DFT results

Compound & Symmetry & Method & Volume per atom [A^3/atom] & experiment \\
\hline
Zr₂PNI₂ & P2₁/m & r2SCAN+D4 & 28 & - \\
ScZrN₂ & R-3m & DFT (r2SCAN) & 12 & - \\
CsNdNb₂O₇ & P4/mmm & DFT (r2SCAN) & 16 & CsNdNb2O7 (Pmc21): volume 15.13 Å³/atom (diffraction) \\
Ba2HgO3 & R-3m & r2SCAN+rVV10 & 22 & - \\
SrCaSn & Pnma & r2SCAN+rVV10 & 34 & volume 35.12 Å³/atom (diffraction) \\
LiSrGaH6 & F-43m & r2SCAN+rVV10 & 11 & - \\
dihydrogen monoxide (H₂O) & I4₁md & r2SCAN+D4 & 10 & H2O (R-3): volume 8.45 Å³/atom (diffraction) \\
La₅LuF₁₈ & P1 & DFT-PBEsol & 13 & - \\
NiV₃S₆ & P-1 & DFT (r2SCAN) & 17 & - \\
Y₂MgAl₃ & R-3m & DFT (r2SCAN) & 21 & - \\
half-Heusler LuNiSb & F-43m & DFT (r2SCAN) & 20 & volume 20.04 Å³/atom (diffraction) \\
As₄Te₃S₃ & P2₁/m & r2SCAN+rVV10 & 25 & - \\
Sr2Cu2Ga & C2/c & DFT (r2SCAN) & 24 & - \\
RbPt2B2 & C2/m & DFT (r2SCAN) & 21 & - \\
HfRe2N & I4/mmm & DFT (r2SCAN) & 13 & - \\
NaBe₄P₃ & Amm2 & r2SCAN+rVV10 & 15 & - \\